First-principles data

With HSEsol, we obtain for MoCoRh5In (space group Pmmm) a calculated energy band gap of 0.00 eV.
With B3LYP+SOC, we obtain for Mg2As2S4BrCl (space group Cm) a calculated energy band gap of 2.46 eV.
With MGGAC, we obtain for rhombohedral BaTiO3 (uniaxial strain ε = -2.4% along [1-100]) a calculated energy band gap of 2.79 eV. Experiment gives unstrained BaTiO3 (P4mm) a band gap of 3.55 eV (polycrystal, optical band gap).
Calculations on MgMn2Hg2Te5 (space group Imm2) with r2SCAN50 (remark: not the ground state) yield a calculated energy band gap of 3.38 eV.
With LDA, we obtain for PtLiZn (space group I4mm) (fixed PtAuZn cell) a calculated energy band gap of 0.00 eV.
Calculations on 1T-HfSe2 with r2SCAN+D3(BJ) yield a calculated energy band gap of 0.81 eV. As measured, it has a band gap of 1.1 eV.
With HISS, we obtain for HgPb2ICl3 (space group Cm) a calculated energy band gap of 2.78 eV.
Calculations on Zr2TiPt3GeSi2 (space group Imm2) with HSE06 yield a calculated energy band gap of 1.69 eV.
Calculations on stannite Cu2ZnGeSe4 with r²SCAN (remark: doubtful: the gap is so narrow that the bands may be crossed or inverted) yield a calculated energy band gap of 0.09 eV. Experiment gives Cu2ZnGeSe4 (tetragonal) a band gap of 1.63 eV.
With HSE03, we obtain for Hf2AlSi2 (space group Immm) (+1.6% biaxial strain in the (010) plane, other dimensions held) a calculated energy band gap of 0.00 eV.
With WC, we obtain for WNi2Al3 (space group P4/mmm) a calculated energy band gap of 0.00 eV.
Calculations on MgHgO2 (space group R-3m) (at 16 GPa) with HSE06 yield a calculated energy band gap of 2.81 eV.
With MGGAC, we obtain for La2MnCoSi6 (space group Amm2) (-2.25% equibiaxial strain in (001), other strain components zero) a calculated energy band gap of 0.00 eV.
With r2SCAN+D4, we obtain for InGa2AlAs4 (space group Amm2) (-1% uniaxial strain along [100]) a calculated energy band gap of 0.87 eV.
Calculations on BeHgS2 (space group P-4m2) (uniaxial strain ε = -1.5% along [001]) with HSE06 yield a calculated energy band gap of 2.04 eV.
Calculations on Hf3VN4 (space group P-6m2) (fixed Hf3NbN4 cell) with HSE12s yield a calculated energy band gap of 0.00 eV.